DFT results

LuCr4Cu3O12 (Im-3); SevenNet-0 (machine-learned potential); isotropic aggregate V_P: 6.738 km/s; transverse sound velocity v_t of the polycrystalline aggregate: 3.156 km/s; elastic Debye temperature θ_D: 490.9 K
Mn5B2 (C2/c); PBEsol+DMFT; calculated energy gap: 0.00 eV
YSc4InN6 (P3m1); HSE06; calculated minimum direct energy gap: 2.207 eV; Hill shear modulus: 138.6 GPa; Hill-averaged Young's modulus: 338.8 GPa; elastic stiffness coefficient c11: 408.9 GPa; elastic stiffness coefficient c12: 110.6 GPa; elastic stiffness coefficient c13: 93.85 GPa
silver copper chloride AgCu2Cl4 (P-42m, No. 111); AM05; minimum optical phonon frequency ω_min at the Γ point (imaginary modes negative): 38.71 cm⁻¹
CeNF (R-3m, No. 166); r2SCAN; m_h* (harmonic average over directions): 1.472 m_0
Co5Ag3 (Pmm2); OFR2 (remark: doubtful: it includes the strain energy of another functional's geometry); ΔH_f: 0.40 eV per atom
LiAg3C4N4S4 (P1, No. 1); r2SCAN; m_h* (harmonic average over directions): 1.538 m_0
VCoSi (Pnma), +3.6% shear strain between [100] and [010]; vdW-DF-cx; density of states within about 0.4 eV of the Fermi energy: 0.736 states/eV per atom
NaZnSb (P4/nmm); MACE-MPA-0 (machine-learned potential); V/N: 25.3 Å^3/atom; vs experiment: volume 24.61 Å³/atom (diffraction)
zirconium tin nitride ZrSn5N8 (R-3m, No. 166); AK13; effective mass of electrons: 0.16 m_0
Zr2S3 (C2/m), -2.25% uniaxial strain along [100], other dimensions held; r2SCAN; calculated energy gap: 0.00 eV
magnesium lead mercury selenide MgPbHg6Se8 (Pm, No. 6); PET-OMat-S (machine-learned potential); ΔH_f: -0.33 eV per atom
ordered AgAl0.25Ga0.75Se2 (C2, No. 5); r2SCAN; effective mass of electrons: 0.11 m_0
Zr-Pt-Cu compound Zr4PtCu (I422, No. 97), +2% biaxial strain in the (100) plane, other dimensions held; BEEF-vdW; density of states within about 0.2 eV of the Fermi energy: 1.178 states/eV per atom; elastic strain energy: 11.88 meV per atom; direction-averaged in-plane stress σ_ip (positive for tension): 4.677 GPa
C2As2O6S2 (C2/c, No. 15), at 6 GPa; rVV10 (remark: without LO-TO splitting); highest phonon wavenumber at q = 0 (without LO–TO splitting): 1541 cm⁻¹
sodium lanthanum indium iodide NaLaIn2I6 (R3, No. 146), -4.5% uniaxial strain along [0001]; r2SCAN; m_h* (harmonic average over directions): 1.734 m_0; elastic strain energy: 2.429 meV per atom; uniaxial stress σ (positive in tension): -0.361 GPa
AsSeBr (P3m1, No. 156); PET-OMat-S+D3(BJ) (machine-learned potential); V/N: 25.8 Å^3/atom
Ag-Sc-In-Al compound AgScInAl (Pmmm, No. 47), +1.5% uniaxial strain along [010]; rSCAN; density of states within about 0.2 eV of the Fermi energy: 0.505 states/eV per atom; average v_F: 6.387 10⁵ m/s
Ca-Mg-Ag compound CaMg2Ag4 (I4/mmm, No. 139), on the lattice of BaMg2Ag4; PBEsol+U+SOC (remark: doubtful); density of states within about 0.2 eV of the Fermi energy: 0.355 states/eV per atom
indium hafnium nitride In2Hf3N4 (P-3m1, No. 164); PET-OMat-S (machine-learned potential); minimum optical phonon frequency ω_min at the Γ point (imaginary modes negative): 19.48 cm⁻¹
C6Cl2N2S4 (P21/c, No. 14); r²SCAN+D3(BJ) (remark: doubtful); m_h* (harmonic average over directions): 3.411 m_0
C18H12N4 (P-1, No. 2), -1.5% biaxial strain in the (001) plane; HSE06+D3; calculated minimum direct energy gap: 2.298 eV
gamma′-Co4N, +2% uniaxial strain along [001]; AM05+SOC; magnetic moment: 1.24 μB/atom
Ca3SiO (Imma, No. 74), +2% uniaxial strain along [100]; PBEsol; V/N: 20.6 Å^3/atom; vs experiment: unstrained Ca3SiO (Pnma): volume 20.98 Å³/atom (diffraction)